[GFN1-xTB (tight binding)] 3C-SiC (space group F-43m), -1% uniaxial strain along [001]: atomic volume = 11.2 Å3/atom [lab value: unstrained SiC (F-43m): volume 10.35 Å³/atom (diffraction)]